First-principles data

BaPt3B in P4mm
functional: GGA-PBEsol
density of states within about 0.2 eV of the Fermi level: 0.459 states/eV per atom
shear modulus (Hill average): 47.23 GPa
Young's modulus (Hill average): 128.4 GPa
elastic constant C11: 197.9 GPa
elastic constant C12: 138.2 GPa
elastic constant C13: 122.6 GPa

Nb5Se4 in I4/m, +0.75% uniaxial strain along [100]
functional: r2SCAN meta-GGA
density of states within about 0.2 eV of the Fermi level: 0.510 states/eV per atom
energy relative to the unstrained cell: 0.244 meV/atom
uniaxial stress, positive in tension: 0.596 GPa

Gd2B3C2 in Cmmm, -0.75% uniaxial strain along [001]
functional: r2SCAN+SOC
density of states within about 0.2 eV of the Fermi level: 0.263 states/eV per atom
largest spin moment on one atom: 6.792 μB
largest orbital moment on one atom, in size: 0.008 μB

LaPtIn4Ga2 in P4/mmm
functional: r2SCAN meta-GGA
density of states within about 0.2 eV of the Fermi level: 0.273 states/eV per atom

ZrCoGe2 in P4/nmm
functional: HSEsol
density of states within about 0.2 eV of the Fermi level: 0.308 states/eV per atom

Au2Mn in I4/mmm
functional: DFT-LDA
density of states within about 0.2 eV of the Fermi level: 0.327 states/eV per atom
mean Fermi velocity: 7.517 10⁵ m/s
spin polarisation near the Fermi level: -3.80 %
largest spin moment on one atom: 3.712 μB
expt.: ordered moment = 3.5 μB (for Mn)

Pd3Sn in Fm-3m
functional: SCAN
density of states within about 0.2 eV of the Fermi level: 0.397 states/eV per atom
mean Fermi velocity: 8.862 10⁵ m/s

Co5Al in P-62m, at a pressure of 8 GPa
functional: GGA-PBEsol
density of states within about 0.2 eV of the Fermi level: 1.259 states/eV per atom
spin polarisation near the Fermi level: -62.55 %
largest spin moment on one atom: 1.346 μB
magnetocrystalline anisotropy (positive for an easy axis): -0.002 meV/atom
magnetocrystalline anisotropy per volume (positive for an easy axis): -0.028 MJ/m³
orbital moment of the most magnetic element: 0.062 μB

ScPt2Al in Fm-3m
functional: BEEF-vdW
density of states within about 0.2 eV of the Fermi level: 0.461 states/eV per atom
mean Fermi velocity: 7.088 10⁵ m/s

Pd3Al in Fm-3m
functional: GGA-PBEsol
density of states within about 0.2 eV of the Fermi level: 0.384 states/eV per atom
mean Fermi velocity: 6.268 10⁵ m/s

Fe3Ni2 in P4/mmm, ε_[100] = +1.6%, uniaxial
functional: GGA-PBEsol
density of states within about 0.2 eV of the Fermi level: 0.717 states/eV per atom
spin polarisation near the Fermi level: -16.61 %
largest spin moment on one atom: 2.556 μB
energy relative to the unstrained cell: 2.849 meV/atom
uniaxial stress, positive in tension: 4.500 GPa
expt.: unstrained Fe0.6Ni0.4 (alloy, Fm-3m): ordered moment = 2.44 μB (polycrystal, for Fe, 298 K, disordered, neutron scattering)

VGe2 in P6_222, +3.6% (11-20) biaxial strain
functional: GAM
density of states within about 0.2 eV of the Fermi level: 0.747 states/eV per atom
energy relative to the unstrained cell: 41.29 meV/atom
mean in-plane stress, positive in tension: 12.54 GPa

Zr2CoAu3 in P4mm, on the lattice of Zr2PdAu3
functional: GGA-PBEsol
density of states within about 0.2 eV of the Fermi level: 0.529 states/eV per atom
spin polarisation near the Fermi level: -9.08 %
largest spin moment on one atom: 0.927 μB

rhombohedral LaNiO3, ε_biax = +3% in the (0001) plane, all other strains zero
functional: HSE06 hybrid DFT
density of states within about 0.2 eV of the Fermi level: 0.251 states/eV per atom
energy relative to the unstrained cell: 25.54 meV/atom
mean in-plane stress, positive in tension: 11.60 GPa

rutile TaO2 in P4_2/mnm
functional: HSE06 hybrid DFT
density of states within about 0.2 eV of the Fermi level: 0.193 states/eV per atom

anti-CdI2-type Ta2C, ε_biax = -4.5% in the (10-10) plane, all other strains zero
functional: SCAN
density of states within about 0.2 eV of the Fermi level: 0.222 states/eV per atom

UAs in P6_3/mmc
functional: DFT-LDA
density of states within about 0.2 eV of the Fermi level: 3.756 states/eV per atom
mean Fermi velocity: 0.630 10⁵ m/s
spin polarisation near the Fermi level: 87.88 %
largest spin moment on one atom: 2.101 μB
energy relative to the Pm-3m structure: 471.6 meV/atom
expt.: UAs (NaCl type, Fm-3m): ordered moment = 1.9 μB (for U, type I phase, 63-127 K)

Ta7In in Cmmm, at a pressure of 9 GPa
functional: HSE06 hybrid DFT
density of states within about 0.2 eV of the Fermi level: 0.561 states/eV per atom

Zr4CrN5 in R-3m, +3.6% uniaxial strain along [0001]
functional: WC
density of states within about 0.2 eV of the Fermi level: 0.294 states/eV per atom
spin polarisation near the Fermi level: -16.86 %
largest spin moment on one atom: 2.191 μB

Y3CoZn2 in P4/mmm, at a pressure of 3 GPa
functional: AM05
remark: doubtful: the average over energy may be far from the value at the Fermi level itself, and can even change the other way
density of states within about 0.2 eV of the Fermi level: 0.813 states/eV per atom

ordered Hf0.5Zr0.5B in P4/mmm
functional: GGA-PBEsol
density of states within about 0.2 eV of the Fermi level: 0.563 states/eV per atom
mean Fermi velocity: 6.580 10⁵ m/s
shear modulus (Hill average): 86.98 GPa
Young's modulus (Hill average): 224.1 GPa
elastic constant C11: 290.7 GPa
elastic constant C12: 177.0 GPa

Ta5W4 in P-3m1
functional: MS-PBEl
density of states within about 0.2 eV of the Fermi level: 0.780 states/eV per atom

ZrFeGa in P-62m
functional: GGA-PBEsol
density of states within about 0.2 eV of the Fermi level: 0.924 states/eV per atom

Ba2Sr2Zn in I4/mmm
functional: GGA-PBEsol
density of states within about 0.2 eV of the Fermi level: 1.159 states/eV per atom

PbCoS2 in P4/nmm, in the BaCoS2 lattice
functional: r2SCAN meta-GGA
density of states within about 0.2 eV of the Fermi level: 0.775 states/eV per atom

Fe4AlSi3 in P4/mmm
functional: MS-PBEl
remark: doubtful: the k-mesh, or the interpolation on it, may be too coarse
density of states within about 0.2 eV of the Fermi level: 0.239 states/eV per atom

Cu5Ge in R32
functional: WC
density of states within about 0.2 eV of the Fermi level: 0.277 states/eV per atom

WMo in Fd-3m
functional: rev-vdW-DF2
density of states within about 0.2 eV of the Fermi level: 0.548 states/eV per atom
shear modulus (Hill average): 137.4 GPa
Young's modulus (Hill average): 355.9 GPa
elastic constant C11: 504.5 GPa
elastic constant C12: 181.9 GPa
elastic constant C44: 123.4 GPa

Rb2VBr5 in I4mm, -2.4% axial strain along [001] at fixed cross-section
functional: mBEEF
remark: doubtful: the average over energy may be far from the value at the Fermi level itself, and can even change the other way
density of states within about 0.2 eV of the Fermi level: 0.696 states/eV per atom

ScRh2NiB in P4/mmm
functional: mBEEF
density of states within about 0.2 eV of the Fermi level: 0.053 states/eV per atom

ordered Ta3W0.5Mo0.5 in I4/mmm, +0.5% (110) biaxial strain
functional: TM
density of states within about 0.2 eV of the Fermi level: 1.113 states/eV per atom

SnGe4C in Cm, -0.5% uniaxial strain along [001]
functional: r2SCAN meta-GGA
density of states within about 0.2 eV of the Fermi level: 0.088 states/eV per atom
energy relative to the unstrained cell: 0.209 meV/atom
uniaxial stress, positive in tension: -0.541 GPa